BaSe (barium selenide) in P63/mmc by the RPA on the volume (on PBEsol's orbitals) -> equilibrium volume V_0 within the random phase approximation (RPA) 43.84 Å^3/atom [expt.: BaSe (Fm-3m): volume = 35.94 Å³/atom (diffraction)]
NiNaIO6 in P312 by the RPA on the volume (on PBEsol's orbitals) -> equilibrium volume V_0 within the random phase approximation (RPA) 12.25 Å^3/atom